1. Ga3AlP2As2 in Cm, +1.5% uniaxial strain along [001]: PBE (remark: doubtful) ε(0) 13.8
2. WMo in R3, -3.6% biaxial strain in the (10-10) plane, other dimensions held: PBEsol DOS within ~0.2 eV of EF 0.537 states/eV per atom, strain-induced change in total energy 95.99 meV per atom, mean in-plane stress (negative in compression) -28.87 GPa
3. AlN in F-43m, +0.75% uniaxial strain along [111]: r2SCAN average volume per atom 10.5 A^3/atom; vs expt.: unstrained AlN (P63mc): volume = 10.43 Å³/atom (diffraction)
4. Ni2AuAg in Pmm2, #25: PBE (remark: doubtful: it includes the strain energy of another functional's geometry) E_f 0.27 eV atom⁻¹
5. AsTe in Fm-3m: r2SCAN DOS within ~0.2 eV of EF 0.496 states/eV per atom, average Fermi velocity 15.45 10⁵ m/s
6. Hf2ZrCN2 in C2, +2.4% biaxial strain in the (001) plane: SevenNet-0 (machine-learned potential) average volume per atom 12.5 A^3/atom
7. CsCl-type AuMg: SevenNet-l3i5 (machine-learned potential) polycrystalline shear modulus in the Voigt-Reuss-Hill approximation 9.04 GPa, isotropic Young's modulus in the Voigt–Reuss–Hill (VRH) scheme 26.18 GPa, stiffness matrix element C11 87.31 GPa, stiffness matrix element C12 83.59 GPa, stiffness matrix element C44 22.02 GPa, νH 0.449
8. B2NSb in Cm, #8: LDA DOS within ~0.2 eV of EF 0.255 states/eV per atom, average Fermi velocity 6.934 10⁵ m/s
9. ordered In0.5Ga0.5N in Cm, #8, under biaxial strain of +1.2% in the (010) plane: PBEsol longest N bond length in the first coordination shell 2.206 Å, out-of-plane strain normal to (010) -0.888 %
10. ordered Hf0.5Ti0.5Si in R-3m, #166: PBE c-axis resistivity scaling figure of merit (ρ0λ) 37.66 10⁻¹⁶ Ω m²
11. SnReS2Se2 in P3m1, -1% biaxial strain in the (0001) plane: PBE+D3(BJ) average volume per atom 20.5 A^3/atom
12. Ag2MgGeS4 in Ama2, #40: mBJ hole effective mass (harmonic mean over directions) 0.643 m_0
13. SrCaCd4Bi4 in P2/m, -1.5% biaxial strain in the (001) plane: PBE+D3(BJ) (remark: doubtful: the average over energy may be far from the value at the Fermi level itself, and can even change the other way) DOS within ~0.2 eV of EF 0.057 states/eV per atom
14. KLaHf2O6 in Amm2, #38, pressurized to 2 GPa: PBE0@PBE computed band gap 6.14 eV
15. anatase hafnium oxide in I4_1/amd, #141: PBE E_f -3.47 eV atom⁻¹; vs expt.: HfO2 (phase not stated): formation enthalpy = -1120 kJ/mol (298 K)
16. MgGaAlSe4 in I-4, #82, pressurized to 2 GPa: AM05 computed band gap 2.38 eV
17. Ag2ZnSiSe4 in P1, #1: WC (remark: doubtful: it includes the strain energy of another functional's geometry) energy relative to the I-4 ordering 36.78 meV per atom
18. KTlI2 in P4/mmm: PBE (remark: doubtful) electron band mass 0.29 m_0
19. MoRu2Al in Fm-3m: PBE stiffness matrix element C11 323.4 GPa, stiffness matrix element C12 205.1 GPa, stiffness matrix element C44 108.9 GPa, νH 0.344, longitudinal acoustic velocity (polycrystalline average) 6.158 km/s, vt (polycrystal) 3.004 km/s
20. SnPbTi2O6 in P4mm, #99: PBE (remark: doubtful) average distance from the Sn site to its 4 nearest neighbors 2.345 Å
21. Ti3Ir3GeSi2 in P-6, #174: SevenNet-0 (machine-learned potential) (remark: without LO-TO splitting) highest-frequency Γ mode without LO–TO splitting 402 cm-1
22. Mo2GeC in P-4m2, #115: PBEsol E_f 0.53 eV atom⁻¹
23. ordered TaW0.5Mo0.5P2 in Pmm2, #25, -1% axial strain in the [100] direction: PBEsol average volume per atom 14.8 A^3/atom
24. FeCl2 (ferrous chloride) in C2/m, #12: rVV10 (remark: not the ground state) average distance from the Fe site to its 6 nearest neighbors 2.486 Å